DFT results

Ta (space group Fd-3m) / r2SCAN / Poisson's ratio (Hill) 0.367 / longitudinal sound velocity v_l (polycrystalline) 4.183 km s⁻¹ / speed of sound (shear waves, polycrystal) 1.917 km s⁻¹ / Debye characteristic temperature from elastic data 242.7 K [observed: Ta (Im-3m): longitudinal speed of sound = 4.16 km/s (300 K, Hill average of single-crystal elastic constants), transverse speed of sound = 2036 m/s (293 K), Debye temperature = 240 K (calorimetric, limit at 0 K); Ta (bcc, Im-3m): Poisson's ratio = 0.35 (soft annealed)]
Sc2O3 (space group P63/mmc) / r2SCAN / atomic volume 12.4 Å³ per atom [observed: Sc2O3 (Ia-3): volume = 11.96 Å³/atom (diffraction)]
Hf11Ru (space group Immm), -2.4% (010) biaxial strain / r2SCAN (remark: doubtful) / strain energy E_s 8.153 meV atom⁻¹
Sc4Pt2PdCu (space group R-3m) / PBEsol / atomic volume 17.1 Å³ per atom
Nb2SnReSe8 (space group Cm), under uniaxial strain of +1.5% in the [010] direction / GAM / electronic density of states near the Fermi level (within about 0.4 eV) 0.403 states/eV per atom
Ta2W3Sn (space group Cmmm) / PET-OMAD-S (machine-learned potential) / atomic volume 16.9 Å³ per atom
CdZrO3 (space group Pnma) / HSE06 / atomic volume 12.6 Å³ per atom
Cd3Mg5Te8 (space group R3m) / HSE06 / computed band gap E_g 2.15 eV
LaHfPO6 (space group P312) / PBEsol / Debye characteristic temperature from elastic data 447.9 K
zinc-blende GaN, under uniaxial strain of -1.6% in the [110] direction / GW (G₀W₀@PBEsol) / computed band gap E_g 2.88 eV [observed: unstrained GaN (zincblende, F-43m): band gap = 3.3 eV (0 K)]
MnIrO4 (space group P2/m), +1% biaxial strain in the (100) plane / HSE06 (remark: doubtful) / computed band gap E_g 0.00 eV
Mg2BeCd2HgTe6 (space group Pm) / SCAN / electron effective mass m* 0.13 m₀
Mg2HgZnTe4 (space group R3m) / PET-OMat-S (machine-learned potential) / heat of formation -0.58 eV atom⁻¹
TiV5C4 (space group P4/m) / PBEsol / computed band gap E_g 0.00 eV
HfPdPtAl (space group F-43m) / MS-PBEl / electronic density of states near the Fermi level (within about 0.2 eV) 0.513 states/eV per atom / mean carrier speed at the Fermi energy 5.341 10⁵ m/s
RuPtP (space group F-43m) / r2SCAN / electronic density of states near the Fermi level (within about 0.2 eV) 0.329 states/eV per atom / mean carrier speed at the Fermi energy 8.824 10⁵ m/s
MgZn2S2Se (space group I4mm) / LDA (remark: doubtful: it includes the strain energy of another functional's geometry) / heat of formation -0.88 eV atom⁻¹
AgVS2 (space group P63/mmc) / rMS-RPBEl / optical reflectance for 589 nm light 37.03 % / refractive index at a wavelength of 589 nm 2.516 / extinction coefficient κ (λ = 589 nm) 1.903 / refractive index at a wavelength of 193 nm 1.076 / extinction coefficient κ (λ = 193 nm) 1.748
ScNiZnAl (space group F-43m) / r2SCAN / atomic volume 14.6 Å³ per atom
α-Bi2O3 (space group P21/c) / HSE06 / computed minimum direct band gap 3.547 eV [observed: Bi2O3 (β, tetragonal, P-421c): band gap = 2.58 eV]
hexagonal close-packed Ru / GFN1-xTB (tight binding) / lowest q = 0 optical phonon frequency ν_opt (minus sign if imaginary) 157.4 1/cm
NbAu2Co (space group P4/mmm) / PBEsol / crystallographic density D_x 14.69 g/cm^3 / avg. NN distance r_NN 2.677 Å / lattice parameter along the a axis 3.786 Å / c lattice constant 4.303 Å / average distance from the Au site to its 12 nearest neighbors 2.803 Å
Zr2NbSb (space group P4/mmm) / rSCAN / atomic volume 21.1 Å³ per atom
NaLaSn2O6 (space group P4/mmm) / r2SCAN (remark: doubtful) / directional harmonic mean hole mass ⟨1/m_h*⟩⁻¹ 1.944 m₀